Computed values

Within vdW-DF2, NaS (space group R3m) is found to have a V/N of 23.4 Å^3/atom. Experiment gives NaS (R-3m) a volume of 26.23 Å³/atom (diffraction).

Ba2PtCuN (space group P4/mmm, #123) was studied in DFT-PBEsol, where its calculated band gap E_g equals 0.00 eV.

Within HSEsol, MgCuGa (space group I4mm, #107) (cell parameters taken from MgPdGa) is found to have a calculated band gap E_g of 0.00 eV.

PbZnSe2 (space group Pmn21) was studied in DFT-r2SCAN (remark: without LO-TO splitting), where its maximum zone-center phonon frequency (no LO-TO splitting) equals 222 1/cm.

chalcopyrite CuGaS2 (space group I-42d) was studied in DFT-PBEsol, where its C44 equals 52.43 GPa, its highest phonon frequency at q = 0 for the cell used in the calculation equals 354.9 1/cm, its isotropic Poisson ratio (VRH) equals 0.310, its polycrystalline longitudinal sound velocity equals 5.551 km/s, its speed of sound (shear waves, polycrystal) equals 2.913 km/s and its Debye temperature Θ_D from the average sound velocity equals 368.1 K. In the lab, CuGaS2 (I-42d) shows a Debye temperature of 356 K (limit T to 0 K).

KAlSbH (space group R3m, #160) (biaxially strained by -1% in the (0001) plane) was studied in DFT-r2SCAN (remark: without LO-TO splitting), where its maximum zone-center phonon frequency (no LO-TO splitting) equals 1605 1/cm.

Within TM, Cd4Se3Te (space group Pm) is found to have a V/N of 29.9 Å^3/atom.

Within DFT-PBEsol, K2TiNbO6 (space group Fm-3m, #225) is found to have a K_0 of 171 GPa.